crystal, space group, case, method, remark, result, lab value
Pt4FeAl3, "P3m1, #156", -, MACE-MPA-0 (machine-learned potential), -, isotropic shear modulus μ (Hill approximation) 50.73 GPa; Hill Young's modulus E_H 138.2 GPa; c11 209.6 GPa; c12 133.0 GPa; c13 130.8 GPa; c33 328.8 GPa, -
Sr2ZrHfO6, "Pmm2, #25", -, SevenNet-l3i5 (machine-learned potential), -, isotropic shear modulus μ (Hill approximation) 65.43 GPa; Hill Young's modulus E_H 170.5 GPa; polycrystalline Poisson's ratio ν (Hill average) 0.303; polycrystalline longitudinal sound velocity 6.127 km s⁻¹; transverse elastic wave velocity in the polycrystal 3.256 km s⁻¹; elastic-constant Debye temperature T_D 443.6 K, -
CsRbLu2Se4, "P-1, #2", P-1 order, SevenNet-l3i5 (machine-learned potential), -, isotropic shear modulus μ (Hill approximation) 20.44 GPa; Hill Young's modulus E_H 51.38 GPa; ω_max(Γ) of the simulation cell 164.9 cm⁻¹; ΔE relative to the C2/m configuration 0.702 meV atom⁻¹, -
TiSiC2, "P-4m2, #115", -, MACE-MPA-0 (machine-learned potential), -, isotropic shear modulus μ (Hill approximation) 44.16 GPa; Hill Young's modulus E_H 121.3 GPa; c11 272.7 GPa; c12 73.16 GPa; c13 135.2 GPa; c33 202.0 GPa, -
L12 MnNi3, "Pm-3m, #221", -, MEAM (force field), -, isotropic shear modulus μ (Hill approximation) 71.22 GPa; Hill Young's modulus E_H 188.2 GPa; c11 238.4 GPa; c12 143.4 GPa; c44 93.45 GPa; polycrystalline Poisson's ratio ν (Hill average) 0.321, -
CaYPS, "P4/mmm, #123", on the lattice of CaYAsS, GGA-PBEsol, -, isotropic shear modulus μ (Hill approximation) 48.42 GPa; Hill Young's modulus E_H 115.9 GPa; c11 124.0 GPa; c12 46.13 GPa; c13 22.23 GPa; c33 144.0 GPa, -
Mo4InSe8, "F-43m, #216", -, MACE-MPA-0 (machine-learned potential), -, isotropic shear modulus μ (Hill approximation) 32.15 GPa; Hill Young's modulus E_H 84.34 GPa; c11 110.9 GPa; c12 56.44 GPa; c44 35.91 GPa; polycrystalline Poisson's ratio ν (Hill average) 0.312, -
ZnIn6GeN8, "P3m1, #156", -, GFN1-xTB (tight binding), -, isotropic shear modulus μ (Hill approximation) 26.87 GPa; Hill Young's modulus E_H 71.90 GPa; c11 112.1 GPa; c12 55.94 GPa; c13 51.63 GPa; c33 123.5 GPa, -
YHg, "Pm-3m, #221", -, PET-OMAD-S (machine-learned potential), -, isotropic shear modulus μ (Hill approximation) 26.49 GPa; Hill Young's modulus E_H 70.23 GPa; c11 90.06 GPa; c12 55.49 GPa; c44 35.28 GPa; polycrystalline Poisson's ratio ν (Hill average) 0.325, -
Ti3Ru5RhAl3, "P4mm, #99", -, PET-OMat-S (machine-learned potential), -, isotropic shear modulus μ (Hill approximation) 100.6 GPa; Hill Young's modulus E_H 257.9 GPa; c11 343.2 GPa; c12 127.0 GPa; c13 119.8 GPa; c33 353.5 GPa, -
InGa2AlSb4, "Pmm2, #25", -, SevenNet-0 (machine-learned potential), -, isotropic shear modulus μ (Hill approximation) 14.60 GPa; Hill Young's modulus E_H 39.19 GPa; polycrystalline Poisson's ratio ν (Hill average) 0.342; empirically predicted hardness H_V 2.205 GPa; polycrystalline longitudinal sound velocity 3.477 km s⁻¹; transverse elastic wave velocity in the polycrystal 1.704 km s⁻¹, -
KCdF3, "Pm-3m, #221", on the lattice of KMnF3, r²SCAN, -, isotropic shear modulus μ (Hill approximation) 28.99 GPa; Hill Young's modulus E_H 80.80 GPa; c11 246.1 GPa; c12 67.06 GPa; c44 10.32 GPa; polycrystalline Poisson's ratio ν (Hill average) 0.394, -
2H-Ag, -, -, GFN1-xTB (tight binding), -, isotropic shear modulus μ (Hill approximation) 25.72 GPa; Hill Young's modulus E_H 71.74 GPa; c11 149.7 GPa; c12 102.6 GPa; c13 88.42 GPa; c33 160.4 GPa, "Ag (Fm-3m): shear modulus 30 GPa (polycrystal, annealed, commercial purity), Young's modulus 75.8 GPa (298 K)"
cubic perovskite PbSnO3, Pm-3m, -, GGA-PBE, -, isotropic shear modulus μ (Hill approximation) 79.70 GPa; Hill Young's modulus E_H 202.2 GPa; c11 260.1 GPa; c12 88.37 GPa; c44 75.84 GPa, -
rocksalt LiCl, "Fm-3m, #225", -, GGA-PBE, -, isotropic shear modulus μ (Hill approximation) 21.97 GPa; Hill Young's modulus E_H 53.51 GPa; c11 54.84 GPa; c12 19.94 GPa; c44 25.64 GPa, "shear modulus 19.23 GPa (NaCl structure, polycrystal, 298 K, Voigt-Reuss-Hill average of single-crystal constants, from single-crystal elastic constants), Young's modulus 47.97 GPa (NaCl structure, polycrystal, 298 K, Voigt-Reuss-Hill average of single-crystal constants, from single-crystal elastic constants), C11 49.27 GPa (single crystal, 300 K), C12 23.1 GPa (single crystal, 295 K), C44 24.69 GPa (300 K)"
InBNSb, "R3m, #160", -, SevenNet-0 (machine-learned potential), doubtful: it relaxed to a cell whose proportions differ from the given one's by over 8%, isotropic shear modulus μ (Hill approximation) 17.77 GPa; Hill Young's modulus E_H 48.47 GPa; c11 83.43 GPa; c12 50.01 GPa; c13 38.29 GPa; c33 115.8 GPa, -
SnGeSi4, "C222, #21", -, GFN1-xTB (tight binding), -, isotropic shear modulus μ (Hill approximation) 35.84 GPa; Hill Young's modulus E_H 93.31 GPa; ω_max(Γ) of the simulation cell 446.5 cm⁻¹; ΔE relative to the Imm2 configuration -34.00 meV atom⁻¹; polycrystalline Poisson's ratio ν (Hill average) 0.302; empirically predicted hardness H_V 5.412 GPa, -
MnBr2, P-3m1, -, rev-vdW-DF2, not the ground state, isotropic shear modulus μ (Hill approximation) 11.28 GPa; Hill Young's modulus E_H 28.84 GPa; c11 56.75 GPa; c12 18.81 GPa; c13 9.39 GPa; c33 25.48 GPa, -
ScAl3N4, "Pm-3m, #221", -, GGA-PBE, -, isotropic shear modulus μ (Hill approximation) 183.2 GPa; Hill Young's modulus E_H 433.8 GPa; c11 393.8 GPa; c12 146.3 GPa; c44 238.2 GPa, -
Co4NiSi10, "Immm, #71", -, MACE-MPA-0 (machine-learned potential), -, isotropic shear modulus μ (Hill approximation) 70.65 GPa; Hill Young's modulus E_H 188.8 GPa; polycrystalline Poisson's ratio ν (Hill average) 0.336; polycrystalline longitudinal sound velocity 7.654 km s⁻¹; transverse elastic wave velocity in the polycrystal 3.802 km s⁻¹; elastic-constant Debye temperature T_D 539.8 K, -
Bi3Sb5, "R3m, #160", -, MACE-MPA-0+D3(BJ) (machine-learned potential), -, isotropic shear modulus μ (Hill approximation) 11.10 GPa; Hill Young's modulus E_H 29.67 GPa; c11 62.81 GPa; c12 23.51 GPa; c13 23.36 GPa; c33 28.70 GPa, -
Pd3Ru3GeSi2, P-6, -, MACE-MPA-0 (machine-learned potential), -, isotropic shear modulus μ (Hill approximation) 61.60 GPa; Hill Young's modulus E_H 166.4 GPa; c11 284.4 GPa; c12 155.3 GPa; c13 168.3 GPa; c33 181.5 GPa, -
LiNbO3-type MgTiO3, -, -, MACE-MPA-0 (machine-learned potential), -, isotropic shear modulus μ (Hill approximation) 75.70 GPa; Hill Young's modulus E_H 195.3 GPa; c11 296.7 GPa; c12 116.6 GPa; c13 83.87 GPa; c33 245.8 GPa, -
InTe, P63/mmc, -, rev-vdW-DF2, -, isotropic shear modulus μ (Hill approximation) 11.81 GPa; Hill Young's modulus E_H 29.91 GPa; c11 50.05 GPa; c12 15.56 GPa; c13 9.60 GPa, -